DFT results

According to HSE06 hybrid DFT, CuAlTeS in I212121 has a computed minimum direct energy gap of 1.85 eV, a mass density of 4.53 g/cm³ and a decomposition energy ΔEd (compound minus competing phases) of 66 meV per atom.
According to r2SCAN meta-GGA, GeS2 in I-42d has an E_f of -0.38 eV atom⁻¹. Experiment gives GeS2 (P21/c) a formation enthalpy of -125 kJ/mol (at 298 K, by fluorine bomb calorimetry).
According to HSE06 hybrid DFT, NaTeOF5 in P1 has a computed bandgap of 4.83 eV.
According to r2SCAN meta-GGA, RbSc21Se30 in C2/m (face: (1 5 4)) has an A({154})/A_total from the Wulff construction of 16 %.
According to DD-RSH-CAM with spin-orbit coupling, InGeSe3 in P-31m has a computed bandgap of 1.61 eV.
According to DFT (PBEsol), MnAlSi in P4/nmm has an E_f of -0.47 eV atom⁻¹.
According to HSE06 hybrid DFT, ZnHfTa2O8 in P-421m has a net magnetic moment μ of 0.00 μB per atom.
According to r2SCAN meta-GGA, Ir6BeGa4Al in C2/m has a net magnetic moment μ of 0.00 μB per atom.
At the r2SCAN meta-GGA level, Ca3Cd(O2)4(10-1) surface in P2 shows a surface formation energy of 0.59 J m⁻².
At the HSE06 hybrid DFT level, GaAl3O6 in Cm shows a net magnetic moment μ of 0.00 μB per atom.
According to r2SCAN meta-GGA, the H_i defect in HfCu4Al8 in I4/mmm has a binding energy of an extra hydrogen atom to the host lattice of -0.66 eV, a volume change on inserting one H atom of 2.8 Å³ and a Δμ_tot of the cell upon incorporation of a single H atom of 0.00 μB.
According to the study of adsorption in HSE06 (starting from r²SCAN's structures), the (011) surface of Sc3InO6 in Pcca has an OH adsorption energy (HSE06) of 1.15 eV.
According to HSE06 hybrid DFT, Lu7AgGe4O20 in C2/c has a computed energy gap including spin-orbit interaction of 2.38 eV.
According to r2SCAN meta-GGA, Hf3Ge2N2 in P-3m1 has a volume of 14.8 Å^3/atom.
At the r²SCAN+rVV10 level, Li2SrAl2O2N2 in P42/m shows a bulk modulus B0 of 119 GPa.
According to r2SCAN meta-GGA, ScPd7 in Fm-3m has a mass density of 10.74 g/cm³, a decomposition energy ΔEd (compound minus competing phases) of 12 meV per atom, a cohesion energy of 4.54 eV atom⁻¹ and a total DOS at the Fermi energy of 0.89 per eV per atom.